Computed values

GaBNP in P3m1 / revPBE / average volume per atom 12.4 Å³ per atom
MoSeTe in P-3m1, neutral Mo-on-Se antisite, under +1.2% of biaxial strain in the (0001) plane (on the ordered crystal's own axes), 24-atom cell / vdW-DF-C09 / calculated HOMO-LUMO gap 0.000 eV
rhombohedral Sb in R-3m, neutral Sb vacancy, 32-atom cell, from the pure elements / GGA-PBE (remark: doubtful: it includes the strain energy of another functional's geometry) / E_form 0.96 eV; vs lab value: Sb (rhombohedral, R-3m): vacancy formation energy 1.4 eV
Ag-Al compound AgAl6 in C2/m, Ag_{Al}^{×} defect (next to 3 Ag and 9 Al), Al-rich environment, 28 atoms per supercell / GGA-PBEsol / E_form -0.19 eV
tantalum niobium nitride (Ta5NbN6) in Cm, V_{Ta}^{×} defect (site 2 of 4), 24-atom supercell, referenced to the pure elements / GGA-PBE / E_form 4.02 eV
Pd-Sn compound PdSn4 in Ccce / PET-OMat-S (machine-learned potential) / formation energy per atom -0.24 eV per atom; vs lab value: formation enthalpy -135 kJ/mol
gamma-CuBr in F-43m / LDA / calculated smallest direct gap 0.944 eV; vs lab value: band gap 3.05 eV (zinc blende, 298 K)
gallium aluminum nitride (GaAlN2) in P4/mmm, (110) surface, slab thickness = 8.3 Å / HSE06@PBE / calculated bandgap 2.08 eV
orthorhombic ZnGeN2 (100) surface in Pna21, slab thickness = 8.3 Å / GGA-PBE / CBM depth below vacuum 4.49 eV
ZrTaSnSe4S2, freestanding sheet / LDA / density of states N(E) averaged over approximately EF ± 0.4 eV 0.286 states/eV per atom
Si3C2Ge in Imm2, (100) surface, 4.7 Å film / GGA-PBEsol / mean nearest-neighbor separation 1.954 Å / extent of the slab's atomic coordinates along the surface normal 4.417 Å / separation of the closest pair of atoms 1.815 Å
stishovite (SiO2) in P42/mnm, (001) surface, slab thickness = 6.7 Å / r²SCAN (remark: doubtful: it includes the strain energy of another functional's geometry) / surface energy σ 3.11 J/m^2; vs lab value: SiO2 (phase not stated): mean surface energy 0.287 J/m² (surface free energy in vacuo)
magnesium aluminum oxide (Mg3Al2O6) in R3m, V_{Al}^{×} defect (6-fold site), 44-atom supercell, referenced to the pure elements / GGA-PBEsol / E_form 10.81 eV
Ca3Zn6As3Bi2P in P31m / PET-OMat-S (machine-learned potential) / GH 21.11 GPa / Young's modulus E in the Hill approximation 55.16 GPa / maximum zone-centre phonon frequency ω_max of the modelled cell 276.3 1/cm / ΔE_mix vs. P3m1 CaZn2AsBi and P3m1 CaZn2AsP 2.380 meV per atom
tungsten molybdenum rhenium selenide (W2MoReSe8), freestanding sheet / r²SCAN / largest single-site spin moment (m_max) 0.576 μB
Ge3Sn in P3m1 / AM05 (remark: doubtful) / density of states N(E) averaged over approximately EF ± 0.4 eV 0.153 states/eV per atom
InGaSSe in P-6m2, Sb_{Se} defect, 1 in every 8 substituted / rVV10 (remark: doubtful: the moment doesn't fit the electron count, so bands are partly filled on this k-mesh) / cell spin magnetic moment 0.555 μB / largest single-site spin moment (m_max) 0.043 μB
rutile GeO2 (100) surface, slab thickness = 13.3 Å / GGA-PBEsol / surface energy σ 1.06 J/m^2
Si2CGe in R3m, Ga_{Si} defect (next to 4 C), 1 in every 16 substituted / GGA-PBE / density of states N(E) averaged over approximately EF ± 0.4 eV 0.151 states/eV per atom
potassium zinc arsenide (K4ZnAs2) in R-3m, V_{K}^{×} defect (10-fold site), periodic cell with 28 atoms / PW91 (remark: doubtful) / cell spin magnetic moment 1 μB
zirconium titanium nitride (ZrTi4N5) in Immm, (001) surface, slab thickness = 7.6 Å / MACE-MPA-0 (machine-learned potential) / surface energy σ 2.43 J/m^2
B1 CdO (110) surface, slab thickness = 9.9 Å / GGA-PBEsol / work function φ 5.01 eV
Na-Li compound NaLi5 in P-3m1 / GGA-PBEsol / out-of-plane (c-axis) ρλ product 12.96 10⁻¹⁶ Ω m² / mixing enthalpy (reference states: Li and Na, both in space group Im-3m) 30.48 meV per atom
zirconium titanium oxide (ZrTiO4) in Pmn21, (100) surface, slab thickness = 7.8 Å / GGA-PBEsol / surface energy σ 0.49 J/m^2
SiGe7 in Cm / LDA / average volume per atom 21.5 Å³ per atom
HfTaS2Te2 in P2/m / GGA-PBE / calculated bandgap 0.00 eV
Ga2S2Te in I41md, V_{S}^{×} defect, periodic cell with 30 atoms / HSE06@PBE / calculated widest DOS gap near the Fermi level EF 2.202 eV / calculated HOMO-LUMO gap 2.202 eV
TaPO5 in P4/nmm / r²SCAN+rVV10 / calculated bandgap 4.29 eV
B2 CsI, V_{Cs}^{×} defect, periodic cell with 32 atoms / GGA-PBE / avg. 1NN radial relaxation around the defect (+ outward, − inward) 0.129 Å / largest displacement of a host atom 0.253 Å
copper oxide (Cu2O) in Pn-3m, P_{O} defect, 1 in every 8 substituted / HSE06 / calculated HOMO-LUMO gap 0.000 eV / largest single-site spin moment (m_max) 0.093 μB
calcium titanium niobium oxide (Ca2TiNbO6) in P4/mmm / GGA-PBEsol / average volume per atom 12.0 Å³ per atom
BiAsO4 in I41/a, (001) surface, 8.7 Å film / PBE+D3 / VBM depth below vacuum 6.86 eV